Simulation summary

InGaZnO₄ in R3m, rhombohedral | DFT (PBE) | volume 12 Å³/atom
Ga2AlInO6 in R3 | PBE+D3 | volume 10 Å³/atom
FePd in P63/mmc | DFT (PBEsol) | volume 13 Å³/atom
FeNiB in Ima2, orthorhombic | DFT (PBEsol) | volume 9 Å³/atom
Hf₃ZrSi₄Se₂S₂ in I4mm, tetragonal | DFT (PBEsol) | volume 17 Å³/atom
AgLi in R3̄m, rhombohedral | DFT (LDA) | volume 14 Å³/atom [experiment: AgLi (Pm-3m): volume 15.90 Å³/atom (diffraction)]
TaVNb2Se10 in Pm | DFT (PBEsol) | volume 27 Å³/atom
YAlO₃ in R3̄c, rhombohedral | PET-MAD-S 1.6+D3(BJ) (machine-learned potential) | volume 10 Å³/atom [experiment: YAlO3 (P63/mmc): volume 12.34 Å³/atom (diffraction)]